Computed values

monoclinic RuIr5 in C2/m (uniaxial strain ε = -2.4% along [001]) was studied in r2SCAN, where its longest distance from Ru to its first shell of neighbours equals 2.738 Å and its mean transverse strain equals 0.565 %.

Within LDA, orthorhombic ordered GeS0.5Se0.5 in Pmn21 (+0.8% biaxial strain parallel to (010)) (remark: doubtful) is found to have a mean electron mass of 0.27 m_e.

Within LAK, a two-dimensional structure of bismuth triiodide is found to have an ionization energy of 6.85 eV.

Within MACE-MPA-0 (machine-learned potential), trigonal MgSnZn4O6 in P3m1 is found to have a volume of 13.3 Å³/atom.

Within PBE, rhombohedral ordered Na0.5Li0.5Cl0.5I0.5 in R3m (0.5 GPa) is found to have a volume of 24.9 Å³/atom.

Within TPSS, rutile tungsten dioxide in P42/mnm (+2.4% biaxial strain parallel to (001)) (remark: doubtful) is found to have a density of states within about 0.2 eV of the Fermi level of 0.231 states/eV per atom.

cubic Na2PdAgF6 in Fm-3m was studied in r2SCAN+SOC (remark: doubtful: it includes the strain energy of another functional's geometry), where its energy of formation equals -1.89 eV/atom.

hexagonal EuYRu4Al6 in P6/mmm (shear strain of +0.75% between the [1-100] and [0001] directions) was studied in PBEsol, where its density of states within about 0.4 eV of the Fermi level equals 1.075 states/eV per atom, its spin polarisation near the Fermi level equals 25.60 %, its largest spin moment on one atom equals 6.423 μB, its energy relative to the unstrained cell equals 0.211 meV/atom and its shear stress equals 0.533 GPa.

Within LDA, hexagonal AlB5N6 in P-62m (+3% strain along [1-100], no Poisson relaxation) is found to have a hole mass (harmonic mean over directions) of 1.011 m_e, an energy relative to the unstrained cell of 18.95 meV/atom and a uniaxial stress, positive in tension of 21.23 GPa.

Within PBEsol+D3(BJ), cubic LiLaSn2O6 in Fm-3m is found to have a calculated band gap of 1.33 eV.

Within rev-vdW-DF2, hexagonal B6N5P in P-62m (4.5 GPa) is found to have a volume of 9.1 Å³/atom.

Within LAK, tetragonal Ga2S2Te in I4/mmm is found to have a density of states within about 0.2 eV of the Fermi level of 0.662 states/eV per atom.

Within PBE, 211 MAX phase Zr2CAl (fixed Zr2CSn cell) is found to have a density of states within about 0.2 eV of the Fermi level of 0.330 states/eV per atom.

Experiment gives Cr2S3 (R-3) a band gap of 0.98 eV (powder, UV-Vis absorption) and an ordered moment of 1.36 μB (β, for Cr, 4.2 K, Cr II site). Within HSE06, Cr2S3 in R-3 is found to have a calculated smallest direct gap of 1.271 eV and a largest spin moment on one atom of 2.608 μB.

InSb in P-6m2 was studied in LDA, where its density of states within about 0.2 eV of the Fermi level equals 0.498 states/eV per atom.

rhombohedral Li4CaCdGe2 in R-3m was studied in SevenNet-0 (machine-learned potential), where its lowest optical phonon at the zone centre (negative if imaginary) equals -41.57 cm⁻¹.

monoclinic Li3V2SbO6 in C2/m was studied in r2SCAN (remark: doubtful: it includes the strain energy of another functional's geometry), where its energy of formation equals -2.13 eV/atom.

Within rev-vdW-DF2, hexagonal AlB7N8 in P-6m2 (remark: doubtful: it includes the strain energy of another functional's geometry) is found to have an energy of formation of -0.98 eV/atom.

monoclinic ordered PbHgSe0.5Te1.5 in Cm (uniaxial strain ε = -1.2% along [010]) was studied in PBE, where its lattice constant a equals 16.13 Å, its lattice constant b equals 4.530 Å, its lattice constant c equals 7.981 Å, its density equals 7.374 g/cm³, its mean distance to the nearest neighbour equals 2.845 Å and its shortest distance from Hg to its first shell of neighbours equals 2.711 Å.

monoclinic LiScV2O7 in C2 was studied in PBE+U, where its largest spin moment on one atom equals 0.000 μB.

trigonal MnHgSSe in P3m1 was studied in PBEsol, where its net moment equals 1.24 μB/atom.

cubic LaAg2In in Fm-3m (+3% biaxial strain parallel to (110)) was studied in PBEsol, where its calculated band gap equals 0.00 eV.

orthorhombic NaGeNO in Pca21 (shear strain of +4.5% between the [001] and [010] directions) was studied in PBEsol, where its energy relative to the unstrained cell equals 3.482 meV/atom and its shear stress equals 1.878 GPa.

Within rigid-ion Morse (force field), MnZnO2 in P3m1 (+3% biaxial strain in the (0001) plane, other dimensions held) is found to have an energy relative to the unstrained cell of 16.95 meV/atom and a mean in-plane stress, positive in tension of 6.630 GPa.